Computed values

r2SCAN meta-GGA gives Se_In in 3R-silver indium oxide (1 of 7 replaced) a unit cell dimension a of 3.293 Å, a c of 19.13 Å, an average distance from the impurity site to the 6 nearest atoms of 2.113 Å and a relative change in mean atomic volume of 1.507 %.
r2SCAN meta-GGA gives monoclinic TiNb₁₀ [C2/m, no. 12] a unit cell dimension a of 13.56 Å, a b of 4.702 Å and a c of 7.126 Å.
r2SCAN meta-GGA predicts that S_As (site 1 of 2) in monoclinic B₄PAs₂Sb [Cm, no. 8] (1 of 12 replaced) has a unit cell dimension a of 11.29 Å, a b of 3.417 Å, a c of 5.926 Å, an average distance from the impurity site to the 4 nearest atoms of 2.051 Å and a relative change in mean atomic volume of -0.566 %.
DFT (PBEsol) gives O_N (next to 3 Hf and 3 V) in rhombohedral Hf₂TiVN₄ [R3̄m, no. 166] (doped with 25% oxygen) a unit cell dimension a of 3.093 Å, a c of 30.02 Å, an average distance from the impurity site to the 6 nearest atoms of 2.270 Å and a relative change in mean atomic volume of 1.728 %.
r2SCAN meta-GGA predicts that tetragonal BaLaCo₂O₅ [P4/mmm, no. 123] has a unit cell dimension a of 3.965 Å, a c of 7.538 Å, a crystallographic density Dx of 6.643 g cm⁻³, an average nearest-neighbor distance ⟨dNN⟩ of 2.107 Å and a mean nearest-neighbour (NN) distance of barium for a coordination number of 12 of 2.917 Å.
r2SCAN meta-GGA gives Si_P (site 1 of 3) in monoclinic In₇N₃P₃As [Cm, no. 8] (1 of 6 replaced) a unit cell dimension a of 13.08 Å, a b of 3.836 Å, a c of 11.91 Å, an average distance from the impurity site to the 4 nearest atoms of 2.559 Å and a relative change in mean atomic volume of 0.434 %.
r2SCAN meta-GGA gives B_C (next to 2 Nb and 4 Zr) in orthorhombic Zr₃NbC₄ [Cmmm, no. 65] (doped with 6.25% boron) a unit cell dimension a of 6.598 Å, a b of 9.306 Å, a c of 3.292 Å, an average distance from the impurity site to the 6 nearest atoms of 2.355 Å and a relative change in mean atomic volume of 0.646 %.
r2SCAN meta-GGA predicts that Br substituting for Cl (5-fold site) in FrCuCl3 [C2/c] (1 in 18) has a unit cell dimension a of 7.443 Å, a b of 12.59 Å, a c of 6.205 Å, a mean nearest-neighbor distance dNN of the dopant site of 2.461 Å and a relative change in mean atomic volume of 0.966 %.
r2SCAN meta-GGA predicts that orthorhombic RuIr₃Si₂ [Pmc2₁, no. 26] has a unit cell dimension a of 3.981 Å, a b of 7.556 Å and a c of 5.317 Å.
r2SCAN+rVV10 gives monoclinic PdGeS₂Se [C2/m, no. 12] a unit cell dimension a of 14.32 Å, a b of 3.502 Å and a c of 9.361 Å.
r2SCAN meta-GGA predicts that orthorhombic HfZn₂Ga₂ [Cmcm, no. 63] has a unit cell dimension a of 3.890 Å, a b of 21.30 Å, a c of 3.870 Å, a crystallographic density Dx of 9.294 g cm⁻³, an average nearest-neighbor distance ⟨dNN⟩ of 2.701 Å and a minimum interatomic distance of 2.603 Å.
r2SCAN meta-GGA predicts that Si_P in rhombohedral Ba₂AuP [R3m, no. 160] (1 of 7 replaced) has a unit cell dimension a of 4.685 Å, a c of 23.46 Å, an average distance from the impurity site to the 6 nearest atoms of 3.216 Å and a relative change in mean atomic volume of 0.799 %.
r2SCAN meta-GGA gives Ru_Zn in orthorhombic zinc silicon nitride [Pna2₁, no. 33] (doped with 25% ruthenium) a unit cell dimension a of 5.226 Å, a b of 6.411 Å, a c of 5.009 Å, an average distance from the impurity site to the 4 nearest atoms of 2.167 Å and a relative change in mean atomic volume of 2.071 %.
r2SCAN meta-GGA predicts that cubic SrSiS₃ [Pm3̄m, no. 221] has a unit cell dimension a of 4.654 Å, a crystallographic density Dx of 3.490 g cm⁻³, an average nearest-neighbor distance ⟨dNN⟩ of 2.520 Å and a mean nearest-neighbour (NN) distance of sulfur for a coordination number of 2 of 2.327 Å.
r2SCAN meta-GGA predicts that Pd2P [Fm-3m] has a unit cell dimension a of 5.689 Å, a crystallographic density Dx of 8.794 g cm⁻³, an average nearest-neighbor distance ⟨dNN⟩ of 2.464 Å and a minimum interatomic distance of 2.464 Å.
DFT (PBEsol) predicts that Ni_Cr in tetragonal CrCuAl₂ [P4/mmm, no. 123] (1 of 8 replaced) has a unit cell dimension a of 3.996 Å, a c of 3.203 Å, an average distance from the impurity site to the 12 nearest atoms of 2.639 Å and a relative change in mean atomic volume of -0.189 %.
r2SCAN meta-GGA gives Ir_Pt (next to 3 Pt and 3 Te) in mitrofanovite Pt₃Te₄ (doped with 8.33% iridium) a unit cell dimension a of 4.006 Å, an average distance from the impurity site to the 6 nearest atoms of 2.659 Å and a relative change in mean atomic volume of 0.025 %.
HSE06+D3 predicts that monoclinic SnZrBr₆ [C2/m, no. 12] has a unit cell dimension a of 6.988 Å, a b of 11.97 Å, a c of 6.918 Å, a crystallographic density Dx of 4.137 g cm⁻³, an average nearest-neighbor distance ⟨dNN⟩ of 2.664 Å and a conventional unit cell angle β of 106.9 deg.
r2SCAN meta-GGA predicts that Zn_Al in orthorhombic Ga₃AlP₃Sb [Amm2, no. 38] (1 of 4 replaced) has a unit cell dimension a of 3.905 Å, a b of 8.004 Å, a c of 11.38 Å, an average distance from the impurity site to the 4 nearest atoms of 2.438 Å and a relative change in mean atomic volume of -0.722 %.
r2SCAN meta-GGA predicts that As substituting for S (3-fold site) in LaCuS2 [P21/c] (1 in 16) has a unit cell dimension a of 6.610 Å, a b of 7.334 Å, a c of 6.966 Å, an average distance from the impurity site to the 3 nearest atoms of 2.432 Å and a relative change in mean atomic volume of 0.745 %.
r2SCAN meta-GGA predicts that Nb_In in rocksalt indium arsenide [Fm3̄m, no. 225] (1 of 16 replaced) has a unit cell dimension a of 5.677 Å, an average distance from the impurity site to the 6 nearest atoms of 2.688 Å and a relative change in mean atomic volume of -0.381 %.
r2SCAN meta-GGA gives Ta_Mo in cubic Mo₃Ir [Pm3̄n, no. 223] (doped with 8.33% tantalum) a unit cell dimension a of 4.982 Å, an average distance from the impurity site to the 14 nearest atoms of 2.905 Å and a relative change in mean atomic volume of 0.868 %.
DFT (PBEsol) predicts that Ti_Nb (next to 2 As and 4 P) in triclinic TaNbAsP [P1, no. 1] (1 of 12 replaced) has a unit cell dimension a of 3.370 Å, a b of 3.371 Å, a c of 17.34 Å, an average distance from the impurity site to the 6 nearest atoms of 2.539 Å and a relative change in mean atomic volume of -0.152 %.
r2SCAN meta-GGA gives CsCr5S8 [C2/m] (remark: not the ground state) a unit cell dimension a of 18.09 Å, a b of 3.515 Å and a c of 8.860 Å. In experiments on it, a = 17.915, b = 3.464, c = 8.732 Å (diffraction, on the paper's own axes).
r2SCAN meta-GGA predicts that orthorhombic lithium permanganate [Cmcm, no. 63] has a unit cell dimension a of 5.465 Å, a b of 8.282 Å and a c of 6.302 Å. In the lab, it shows a = 5.514, b = 8.398, c = 6.359 Å (diffraction, on the paper's own axes).
HSE06 hybrid DFT predicts that Ag substituting for Al (4-fold site) in sillimanite (Al2SiO5) [Pnma] (1 in 16) has a unit cell dimension a of 7.622 Å, a b of 5.772 Å, a c of 7.607 Å, an average distance from the impurity site to the 4 nearest atoms of 2.042 Å and a relative change in mean atomic volume of 0.690 %.
r2SCAN meta-GGA predicts that cubic ZrCu₂Zn [Fm3̄m, no. 225] has a unit cell dimension a of 6.161 Å, a crystallographic density Dx of 8.059 g cm⁻³, an average nearest-neighbor distance ⟨dNN⟩ of 2.668 Å and a minimum interatomic distance of 2.668 Å. Experimentally, ZrCu2Zn (Fm-3m) has a = 6.18 Å (diffraction).
DFT (PBEsol) gives Pb_Al in tetragonal Ti₂Rh₂CoCuAl₂ [P4̄m2, no. 115] (1 of 8 replaced) a unit cell dimension a of 4.251 Å, a c of 6.033 Å, an average distance from the impurity site to the 8 nearest atoms of 2.722 Å and a relative change in mean atomic volume of 2.190 %.
r2SCAN meta-GGA predicts that hexagonal MnCoGe [P6₃/mmc, no. 194] has a unit cell dimension a of 4.067 Å and a c of 5.334 Å. In the lab, it shows a = 4.087, c = 5.316 Å (hexagonal Ni2In-type, X-ray diffraction).
r2SCAN meta-GGA gives Ta_Hf in cubic HfMn [Fd3̄m, no. 227] (1 of 12 replaced) (remark: doubtful: the cells may be in different spin or electronic states, so their differences needn't come from the stated change) a unit cell dimension a of 11.87 Å, an average distance from the impurity site to the 14 nearest atoms of 3.056 Å and a relative change in mean atomic volume of 9.425 %.
r2SCAN meta-GGA predicts that D019 WIr3 [P63/mmc] has a unit cell dimension a of 5.508 Å, a c of 4.398 Å, a crystallographic density Dx of 21.86 g cm⁻³, an average nearest-neighbor distance ⟨dNN⟩ of 2.713 Å and a minimum interatomic distance of 2.712 Å. Experimentally, it has a = 5.496, c = 4.39 Å (diffraction).
r2SCAN meta-GGA gives Ga_In in cubic PdNi₄In [F4̄3m, no. 216] (1 of 4 replaced) a unit cell dimension a of 6.682 Å, an average distance from the impurity site to the 16 nearest atoms of 2.772 Å and a relative change in mean atomic volume of -1.431 %.